DFT results

orthorhombic Sn4AuK3 [Pmmn] was studied in M06-SX, where its calculated lowest direct band-gap energy E_dir equals 1.105 eV.
Within r²SCAN, rhombohedral NiVLa2O6 [R-3] ((0001) in-plane biaxial strain of -1%) (remark: not the ground state) is found to have a calculated electronic band gap of 0.55 eV.
Rb2HgRuF6 [Fm-3m] was studied in HSE06, where its maximum local spin moment equals 1.680 μB.
15R-SiC (ε_[1-100] = +0.8%, uniaxial) was studied in r²SCAN, where its cell volume per atom equals 10.4 Å^3/atom. Measurements on unstrained SiC (P3m1) find a volume of 10.34 Å³/atom (diffraction).
trigonal Pt4NbSe8Te2 [P3m1] ((0001) in-plane biaxial strain of +2.4%) was studied in rVV10, where its mean density of states in a window of roughly ±0.4 eV centred on EF equals 0.422 states/eV per atom, its total energy per atom referenced to zero strain equals 10.81 meV per atom and its average in-plane stress (tensile positive) equals 3.047 GPa.
monoclinic ZrMgK2Se3S [C2/m] (ordered, space group C2/m, 50% unlike pairs) was studied in PBEsol, where its directionally averaged hole effective mass (harmonic mean) equals 0.460 mₑ and its relative energy vs. Pm ordering equals 12.03 meV per atom.
Within PBEsol, orthorhombic Zn5MgO6 [C222] ((010) in-plane biaxial strain of -0.8%) (remark: doubtful: the pseudopotential, basis or grid may have caused an error) is found to have an electron band mass of 0.18 mₑ.
CaIn2Sb [P4/mmm] (at 3 GPa) was studied in HSE06, where its cell volume per atom equals 25.4 Å^3/atom.
Within r²SCAN, orthorhombic In5Ag [Cmmm] ((100) in-plane biaxial strain of -0.8%) is found to have a largest Ag–ligand distance in the first coordination shell of 3.224 Å and an εzz (z normal to the (100) plane) of 0.982 %.
rhombohedral GaAl3P3Bi [R3m] was studied in r²SCAN, where its bulk modulus B0 equals 74 GPa.
Within PET-OMAD-S (machine-learned potential), monoclinic Zn2CdMg3S6 [Cm] is found to have a bulk modulus B0 of 62 GPa.
PbSn2Mg2Te5 [I4mm] was studied in PBEsol, where its enthalpy of formation equals -0.49 eV per atom.
Within PBEsol, rhombohedral Ga2Co4FeMn [R-3m] (ordered, space group R-3m, 50% unlike pairs) is found to have a mean density of states in a window of roughly ±0.4 eV centred on EF of 0.611 states/eV per atom, a spin polarisation in the vicinity of the Fermi level of 22.24 %, a maximum local spin moment of 2.859 μB and an E_rel (reference: R-3m ordering, 100% unlike pairs) of 45.41 meV per atom.
Cd2NiO3 [P-3m1] (spins up-up-down-down) was studied in HSE06, where its maximum local spin moment equals 1.711 μB.
tetragonal Cr2N [P4_2/mnm] was studied in PBEsol, where its enthalpy of formation equals -0.46 eV per atom. As measured, Cr2N (hexagonal, P-31m) has a formation enthalpy of -25.2 kcal/mol.
Within HSE06, monoclinic CaSr2Cl6 [C2/m] is found to have a calculated electronic band gap of 5.97 eV.
Within PET-OMat-S (machine-learned potential), Ta3Cr5 [Cmmm] is found to have a lowest zone-center optical phonon frequency (negative if imaginary) of 121.5 cm^-1.
WPt3 [R-3m] was studied in MACE-MPA-0 (machine-learned potential), where its G_Hill equals 76.72 GPa, its Young's modulus (Voigt–Reuss–Hill average) equals 210.1 GPa, its C11 equals 371.6 GPa, its C12 equals 224.6 GPa, its C13 equals 183.3 GPa and its C33 equals 485.8 GPa.
tetragonal Pb3Au4La [P4/mmm] was studied in r²SCAN, where its enthalpy of formation equals -0.28 eV per atom.
Within HSE06, trigonal Mg5CaAs4 [P-3m1] ((0001) in-plane biaxial strain of +1%) is found to have a cell volume per atom of 22.5 Å^3/atom.
TaW4ZrN6 [P-6m2] (on the lattice of TaW4MoN6) was studied in HSE06, where its calculated electronic band gap equals 0.00 eV.
InSnPS6 [R3] was studied in MACE-MPA-0 (machine-learned potential), where its lowest zone-center optical phonon frequency (negative if imaginary) equals 90.79 cm^-1.
Within MS-PBEl, L12 Rh3V ((001) in-plane biaxial strain of +0.8%) (remark: doubtful: the average over energy may be far from the value at the Fermi level itself, and can even change the other way) is found to have a mean density of states in a window of roughly ±0.2 eV centred on EF of 0.516 states/eV per atom.
rhombohedral Ga4CdAs4Se [R3m] was studied in r²SCAN, where its cell volume per atom equals 23.8 Å^3/atom.
Within PBEsol, cubic LuLa6Se8 [Fm-3m] is found to have a lowest zone-center optical phonon frequency (negative if imaginary) of 63.67 cm^-1.
Within PBEsol, monoclinic Co2Fe3Mn2 [Cm] is found to have a shortest Fe nearest-neighbour distance of 2.393 Å and a largest Fe–ligand distance in the first coordination shell of 2.418 Å.
CsRbK4I6 [C2/m] was studied in PET-OMat-S (machine-learned potential), where its G_Hill equals 4.94 GPa, its Young's modulus (Voigt–Reuss–Hill average) equals 12.65 GPa, its Hill-averaged Poisson ratio equals 0.281, its longitudinal sound velocity vl (polycrystalline) equals 2.263 km/s, its polycrystalline transverse sound velocity equals 1.249 km/s and its Debye temperature from elastic constants equals 112.7 K.
Within vdW-DF2, orthorhombic AlZn5Ag2 [Pbam] ((010) in-plane biaxial strain of +3%, no out-of-plane cell relaxation) is found to have a mean density of states in a window of roughly ±0.4 eV centred on EF of 0.301 states/eV per atom.
Within PBEsol, tetragonal Li5ZrSc4 [P4/mmm] is found to have a lowest zone-center optical phonon frequency (negative if imaginary) of 62.96 cm^-1.
10H-ZnS [P6_3mc] (sheared by +2.25% between the [11-20] and [1-100] axes) was studied in r²SCAN, where its calculated lowest direct band-gap energy E_dir equals 2.679 eV. In experiments on unstrained ZnS (zincblende, F-43m), the band gap is 3.54 eV (300 K, direct).
Mn4Rh4Ir3RuSi4 [P-43m] was studied in MACE-MPA-0 (machine-learned potential), where its lowest zone-center optical phonon frequency (negative if imaginary) equals 82.61 cm^-1.
Within r²SCAN, cubic PdTe2 [Pa-3] (pressurized to 4 GPa) is found to have a power reflection coefficient at 589 nm of 59.54 %, a refractive index at 589 nm of 2.460, a k (589 nm) of 3.514 and a k (193 nm) of 1.561.